Computed values

[PBEsol] zinc-blende magnesium selenide: bulk modulus B0 = 47 GPa [measured: MgSe (Fm-3m): bulk modulus = 62.8 GPa (powder, energy-dispersive X-ray diffraction under pressure)]